Calculated properties

| Formula | Symmetry | Case | Functional | Remark | Result | observed |
|---|---|---|---|---|---|---|
| Sc3AsTe2 | C2/c, monoclinic | - | optB88-vdW | doubtful: it includes the strain energy of another functional's geometry | heat of formation -1.29 eV per atom | - |
| intermetallic MnNi3 | I4/mmm, tetragonal | - | MEAM (force field) | - | cell volume per atom 11.3 A^3/atom | MnNi3 (Pm-3m): volume 11.60 Å³/atom (diffraction) |
| intermetallic Ca2Pd3 | Cmce, orthorhombic | - | r2SCAN+rVV10 | - | heat of formation -0.66 eV per atom | - |
| intermetallic Sr2IrGa2 | C2/m, monoclinic | neutral Ga monovacancy (9-fold site), 30-atom cell | r2SCAN+SOC | - | density of states within about 0.4 eV of the Fermi energy 0.636 states/eV per atom | - |
| Hf4GaGeB2 | Amm2, orthorhombic | - | r2SCAN meta-GGA | - | computed band gap 0.00 eV | - |
| Y2ZnAl | Fm-3m | Mg substituting for Zn, 1 in 8 | HSE06 hybrid DFT | - | density of states within about 0.4 eV of the Fermi energy 0.474 states/eV per atom | - |
| lanthanum yttrium phosphide (LaYP2) | R-3m, rhombohedral | Se incorporated on the P sublattice, 7.14% Se | HSE06 hybrid DFT | - | density of states within about 0.4 eV of the Fermi energy 0.108 states/eV per atom | - |
| La2OSe2 | Cmc2_1, orthorhombic | (100) face, 8.3 Å film | DFT (PBEsol) | - | electron affinity (EA) 2.67 eV | - |
| cadmium mercury telluride (Cd2HgTe3) | Pmn2_1, orthorhombic | - | r2SCAN+rVV10 | - | heat of formation -0.39 eV per atom | - |
| epsilon-iron monosilicide | P2_13, cubic | Sn incorporated on the Fe sublattice, 1 in 16 | PBEsol+SOC | - | total magnetic moment per cell 2.038 μ_B; maximum spin magnetic moment on a single atom 0.447 μ_B; maximum magnitude of the site-projected orbital moment 0.009 μ_B | - |
| In3GaTeSe3 | Pm, monoclinic | - | rev-vdW-DF2 | - | heat of formation -0.42 eV per atom | - |
| Ti4Al3 | P63/m | - | PET-MAD-S 1.6 (machine-learned potential) | - | heat of formation -0.34 eV per atom | - |
| manganese chromium gallium sulfide (Mn2Cr3GaS8) | R-3m, rhombohedral | neutral antisite Cr on the S sublattice (next to 2 Cr, 1 Ga and 1 Mn), 28-atom cell, from the pure elements | MACE-MPA-0 (machine-learned potential) | - | energy of formation 3.78 eV | - |
| cesium strontium bismuth bromide (CsSrBiBr6) | P312, trigonal | - | DFT (PBEsol) | - | computed E_g^dir 3.624 eV | - |
| La2Cu4GeSbP2 | I2_12_12_1, orthorhombic | - | r2SCAN+SOC | doubtful: it includes the strain energy of another functional's geometry | La2Cu4GeSb3–La2Cu4GeP3 mixing energy (P-4m2 endmembers as reference) 1.256 meV per atom | - |
| CuAgSnS2Se | P2_1, monoclinic | - | r2SCAN meta-GGA | - | heat of formation -0.35 eV per atom | - |
| GaAlBAs3 | Pm, monoclinic | Se incorporated on the As sublattice (site 6 of 6), 1 in 24 | DFT (PBEsol) | - | substitutional energy 0.69 eV | - |
| strontium platinum arsenide (SrPtAs) | - | slab cut parallel to the (11-20) plane, about 11 Å thick (on the ordered crystal's own axes), with Na for the outermost Sr | DFT (PBEsol) | - | density of states within about 0.2 eV of the Fermi energy 0.545 states/eV per atom | - |
| Ag5Al7 | P2/m | Sn substituting for Al (next to 7 Ag and 5 Al), 1 in 14 | HSE06 hybrid DFT | - | substitutional energy 0.45 eV | - |
| Cu5ZnO8 | F-43m | neutral Zn-on-Cu antisite (4-fold site), 28-atom cell, from the pure elements | r2SCAN meta-GGA | - | energy of formation -2.25 eV | - |
| barium selenide (Ba2Se3) | P-1, triclinic | (010) face, 14.7 Å film | DFT (PBEsol) | - | specific surface energy 0.48 J m-2 | - |
| zinc-blende CuCl | F-43m | - | GFN1-xTB (tight binding) | - | ω_max(Γ) of the simulation cell 248.8 1/cm | - |
| BaCuBi | P63/mmc | Sn substituting for Bi, 1 in 8 | r2SCAN meta-GGA | - | lattice parameter a 4.690 angstrom; c lattice constant 9.717 angstrom; average bond length at the dopant site (3 nearest neighbors) 2.609 angstrom; ΔV_atom/V_atom -0.028 % | - |
| SrAg4 | I4/mmm | - | DFT (PBEsol) | without LO-TO splitting | highest phonon wavenumber at q = 0 (without LO–TO splitting) 181 1/cm | - |
| intermetallic RuRh2Al3 | P4/mmm, tetragonal | neutral antisite Rh on the Ru sublattice, 24-atom cell | WC | - | density of states within about 0.4 eV of the Fermi energy 0.243 states/eV per atom | - |
| K2CdSbH | P2_1/m, monoclinic | (010) face, 9.6 Å film | rMS-RPBEl | - | electron affinity (EA) 1.62 eV | - |
| calcium selenate | Cmce, orthorhombic | S incorporated on the O sublattice (site 1 of 3), 1 in 16 | optB86b-vdW | doubtful: it includes the strain energy of another functional's geometry | substitutional energy 2.69 eV | - |
| TlInTiF6 | Cm | - | DFT (PBEsol) | - | bulk modulus K 22 GPa | - |
| intermetallic Sc2Rh4ZnSn | R-3m, rhombohedral | (10-10) face, 6.4 Å film | HSE06 hybrid DFT | doubtful: it includes the strain energy of another functional's geometry | specific surface energy 2.00 J m-2 | - |
| lanthanum rhodium palladium silicide (LaRhPdSi2) | I-4m2, tetragonal | (100) face, 8.3 Å film | AM05 | - | density of states within about 0.2 eV of the Fermi energy 0.504 states/eV per atom | - |
| BaMg2O3 | Immm | (100) surface, 7.1 Å film | HSE06 hybrid DFT | - | nearest-neighbor distance averaged over all atoms 2.079 angstrom; slab thickness between the outermost nuclei 5.431 angstrom; shortest interatomic distance 1.942 angstrom | - |
| Ga6P4AsSb | Pm, monoclinic | neutral P monovacancy (site 2 of 4), 24-atom cell | r2SCAN+D3(BJ) | - | computed energy gap between occupied and unoccupied states 0.000 eV | - |